| compound | space group | system | theory | mean atomic volume [Å3/atom] | experiment |
|---|---|---|---|---|---|
| tetragonal chalcocite (Cu2S) | - | - | vdW-DF3-opt1 | 14 | volume 15.02 Å³/atom (diffraction) |
| Al5AgTaTi | P4/mmm, tetragonal | - | SevenNet-l3i5 (machine-learned potential) | 16 | - |
| half-Heusler ZnLiAs | F-43m, cubic | -2% [110] uniaxial strain | DFT-PBEsol | 17 | - |
| Cu3AgRu2 | Amm2, orthorhombic | - | BEEF-vdW | 14 | - |
| Al8Zr3La | P3m1, trigonal | - | r2SCAN+D3(BJ) | 19 | - |
| hexagonal Pd2Ge | - | ε_biax = +2% in the (0001) plane | r2SCAN+SOC | 15 | - |
| wurtzite CdTe | P6_3mc, hexagonal | ε_biax = +1.5% in the (11-20) plane | PET-OMat-S (machine-learned potential) | 37 | unstrained CdTe (F-43m): volume 34.01 Å³/atom (diffraction) |
| RuRh3 | P-6m2 | - | AM05 | 13 | - |
| ZrGe | Cmcm, orthorhombic | ε_biax = -1.5% in the (001) plane | DFT-HSE06 | 18 | - |
| AlSCl | P3m1 | - | r2SCAN+D3(BJ) | 23 | - |
| Sc8In | I4/mmm | - | DFT-r2SCAN | 24 | - |
| alpha-SrSiO3 | - | ε_biax = +0.8% in the (100) plane | DFT-PBEsol | 15 | unstrained SrSiO3 (C2/c): volume 14.92 Å³/atom (293 K, diffraction) |